Ba4LiSb3O12 (space group Im-3m, no. 229) by DFT-HSE06 -> computed band gap 3.51 eV
NaTl2BiCl6 (space group Fm-3m) by DFT-HSE06 -> computed band gap 4.39 eV
ZrZnBi2O6 (space group R3, no. 146) by DFT-r2SCAN -> computed band gap 3.47 eV
AgKSe (space group P4/nmm, no. 129) by DFT-HSE06 -> computed band gap 1.43 eV
calcium scandium germanate garnet by DFT-HSE06 -> computed band gap 5.50 eV
MnNiCu2O6 (space group R3, no. 146) by DFT-HSE06 -> computed band gap 2.04 eV
NbScTe2 (space group P-6m2, no. 187) by DFT-HSE06 -> computed band gap 0.00 eV
AlSi2P (space group Pmm2) by DFT-r2SCAN -> computed band gap 1.01 eV
Pt2CaAs2 (space group P4/nmm, no. 129) by DFT-r2SCAN -> computed band gap 0.00 eV
OsRe (space group Pmma, no. 51) by DFT-r2SCAN -> computed band gap 0.00 eV
CeCl2F6 (space group I-42m, no. 121) by DFT-HSE06 -> computed band gap 1.82 eV
titanyl fluoride (space group I4cm, no. 108) by DFT-r2SCAN -> computed band gap 3.41 eV; vs experiment: TiOF2 (cubic, Pm-3m): band gap 2.97 eV (powder, UV-Vis diffuse reflectance)
ZrNaCsI6 (space group P312, no. 149) by DFT-HSE06 -> computed band gap 3.03 eV
K2TeOF4 (space group Cmcm, no. 63) by DFT-r2SCAN -> computed band gap 5.47 eV
YCa2AgS4 (space group P2/m, no. 10) by DFT-HSE06 -> computed band gap 1.96 eV
Ga3Sc2Lu3O12 garnet by DFT-r2SCAN -> computed band gap 4.33 eV
Li2Sb (space group Pmmn, no. 59) by DFT-r2SCAN -> computed band gap 0.00 eV
TiCaN2 (space group P63/mmc, no. 194) by DFT-HSE06 -> computed band gap 1.08 eV
TaLaRa2O6 (space group C2/m, no. 12) by DFT-r2SCAN -> computed band gap 4.03 eV
calcium cyanate (space group R32, no. 155) by DFT-HSE06 -> computed band gap 5.43 eV
CsGeF3 (space group P21/m, no. 11) by DFT-r2SCAN -> computed band gap 4.25 eV
Hf3O4F4 (space group Cmmm, no. 65) by DFT-HSE06 -> computed band gap 6.01 eV
K2HfCl6 (space group I4/m) by DFT-HSE06 -> computed band gap 5.55 eV
MgNaSb (space group Pnma, no. 62) by DFT-HSE06 -> computed band gap 1.74 eV